First-principles data

In experiments on RbAgHfTe3 (P21/m), the volume is 31.51 Å³/atom (diffraction). When RbAgHfTe₃ [#63] is calculated with r²SCAN+rVV10, the atomic volume is 31 Å3/atom.
When FeAl3O6 [Pna21] is calculated with r²SCAN+U, the atomic volume is 9 Å3/atom.
We ran r²SCAN on YbAgAs [#189] and found that its atomic volume is 21 Å3/atom.
When Cs₄SrS₃ [#36] is calculated with r²SCAN, the atomic volume is 40 Å3/atom.
As measured, Te2O5 (P21) has a volume of 13.85 Å³/atom (diffraction). When Te₂O₅ [#2] is calculated with r²SCAN+D4, the atomic volume is 13 Å3/atom.
We ran r²SCAN on RbCu4Se4 [Cmmm] and found that its atomic volume is 25 Å3/atom.
When MnCo₄Ga₂Al [#123] is calculated with r²SCAN, the atomic volume is 12 Å3/atom.
Experimentally, CsTiF4 (P4/nmm) has a volume of 16.91 Å³/atom (diffraction). When CsTiF₄ [#63] is calculated with r²SCAN, the atomic volume is 19 Å3/atom.
We ran r²SCAN on Na₂PtO₂F₂ [#55] and found that its atomic volume is 12 Å3/atom.
We ran r²SCAN+D4 on VBr5 [Pmmn] and found that its atomic volume is 33 Å3/atom.
We ran r²SCAN on ThMnP [Pnma] and found that its atomic volume is 20 Å3/atom.
We ran r²SCAN+rVV10 on Cs₃Ag₃Bi₂ [#166] and found that its atomic volume is 37 Å3/atom.